Simulation summary

Ni2MnSe6 in C2/m by r2SCAN+rVV10 → density of states at the Fermi energy 0.29 per eV per atom
Sr2Ti4O9F2 in C2/m by hybrid DFT (HSE06) → calculated minimum direct band gap 4.39 eV, calculated band gap with SOC 4.24 eV
PtCu2Zn3 in P-3m1 by DFT (r2SCAN) → absorption cross section per particle volume (C_abs/V) for a small sphere immersed in water, 400 to 700 nm 31 μm²/μm³, absorption cross section per particle volume (C_abs/V) for a small sphere immersed in water, 700 to 1350 nm 1.1 μm²/μm³
CoGaCr4S8 in F-43m by DFT (r2SCAN) → CBM effective mass 1.10 m_e
Sr2PdZn2P3 in P63/mmc by DFT (r2SCAN) → real relative permittivity (n² − k²) at 633 nm 10, imaginary part of the dielectric function at 633 nm 5.4
BaSn2Te4 in I422 by r2SCAN+rVV10 → width of the hyperbolic frequency range 0.00 eV, interband ε2 averaged over 800–2500 nm 6.0
Mg5ZrZn6 in Cmmm by DFT (r2SCAN) → width of the hyperbolic frequency range 0.00 eV, interband ε2 averaged over 800–2500 nm 57
Ag2Al13 in P-1 by DFT (r2SCAN) → reflectance (λ = 450 nm) 86 %, reflectance (λ = 550 nm) 83 %, reflectance (λ = 633 nm) 83 %, reflectance (λ = 650 nm) 83 %
Rb3LiCu2F9 in P-3m1 by DFT (r2SCAN) → E_above_hull 16 meV/atom, E_coh per atom 3.81 eV per atom, density ρ 4.64 g/cm³
SrAl2H2 in P-3m1 by DFT (r2SCAN) → calculated energy gap 0.00 eV
ZnCrF5 in C2/c by r2SCAN+U → CBM effective mass 1.90 m_e
KLiMnSe2 in I-4m2 by DFT (r2SCAN) → energy separation to the next valence band of the same spin 0.61 eV
Eu2UO5 in C2/c by DFT (r2SCAN) → unsigned on-site spin magnetic moment (Eu, w/ SOC) 6.28 μ_B, unsigned on-site spin magnetic moment (U, w/ SOC) 0.78 μ_B, total ms (with SOC) 13.89 μB per formula unit
Y3Rh7As4 in C2/m by DFT (r2SCAN) → interband imaginary permittivity ε″ at 3 eV 13, interband imaginary permittivity ε″ at 5 eV 7.8
V4WRu3 in Pmmm by DFT (r2SCAN) → saturation magnetization 0.14 T, spin polarization at EF 62 %
PdCu5Zn4 in C2/m by DFT (r2SCAN) → density of states at the Fermi energy 0.29 per eV per atom
Y2In3Ga2 in Cmmm by DFT (r2SCAN) → resistivity–mean free path product along the worst axis 26.5 ×10⁻¹⁶ Ω m²
Li5Cu(PO4)(P2O7) in P-1 by r2SCAN+U → net magnetic moment μ 0.05 μB/atom
C14H16Cl2GaNP2S2 in P-1 by r2SCAN+rVV10 → Ga 4p orbital occupancy per atom 1.1, band center ε_4p − E_VBM of occupied Ga states -2.98 eV, C 2p orbital occupancy per atom 3.0, band center ε_2p − E_VBM of occupied C states -3.98 eV, P 3p orbital occupancy per atom 1.8, band center ε_3p − E_VBM of occupied P states -4.86 eV
KGdAuSe3 in Cmcm by r2SCAN+rVV10 → mean Bader effective charge QB of K 0.82 e, mean Bader effective charge QB of Gd 1.82 e, mean Bader effective charge QB of Au -0.16 e, mean Bader effective charge QB of Se -0.83 e
Ca2Ni3PdP4 in P-4m2 by DFT (r2SCAN) → real relative permittivity (n² − k²) at 633 nm -6.6, imaginary part of the dielectric function at 633 nm 13
Hf3IrC in Cmcm by DFT (r2SCAN) → Hf 5d orbital occupancy per atom 2.9, occupied Hf 5d band centre relative to EF -2.54 eV, Ir 5d orbital occupancy per atom 7.9, occupied Ir 5d band centre relative to EF -3.17 eV, C 2p orbital occupancy per atom 3.4, occupied C 2p band centre relative to EF -3.18 eV
K2Cu(SO4)Cl2 in Pnma by r2SCAN+U → volume 19.2 A^3/atom; vs measured: volume = 19.14 Å³/atom (diffraction)
Sr7CaCoFe7O24 in R3m by hybrid DFT (HSE06) → calculated energy gap 0.00 eV